Computed values

* KCrP$_{2}$S$_{7}$ [C2, monoclinic], (001) surface, terminated by half a plane of K over S, from the bulk band edges: HSE06 ionization energy 5.75 eV
* Ca$_{2}$NiN$_{2}$ [I4/mmm, tetragonal], (101) surface, terminated by Ca over N, from the bulk band edges: HSE06 ionization energy 2.98 eV
* NaMoSbO$_{5}$ [P2$_{1}$/c, monoclinic], (100) surface, terminated by O over Na, from the bulk band edges: r2SCAN ionization energy 6.97 eV
* ordered Mg$_{0.8}$Zn$_{0.2}$O [C2/m, monoclinic], (201) surface, terminated by half a plane of Zn over O, from the bulk band edges: HSE06 ionization energy 5.99 eV
* LaAuOSe [Cmme, orthorhombic], (111) surface, terminated by half a plane of Au over La, from the bulk band edges: r2SCAN ionization energy 3.38 eV
* alpha-SnS [Pnma], (100) surface, ending in Sn over S, from the bulk band edges: r2SCAN+rVV10 ionization energy 4.58 eV; vs experiment: ionisation energy 4.71 eV (single crystal, (100) face, XPS valence band edge and secondary electron cutoff)
* potassium ozonide [I4/mcm, tetragonal], (211) surface, terminated by O over 2 K, from the bulk band edges: HSE06 ionization energy 6.47 eV
* Sr$_{3}$Cu$_{2}$Sc$_{2}$O$_{5}$S$_{2}$ [I4/mmm, tetragonal], (101) surface, terminated by S over Cu, from the bulk band edges: r2SCAN ionization energy 3.45 eV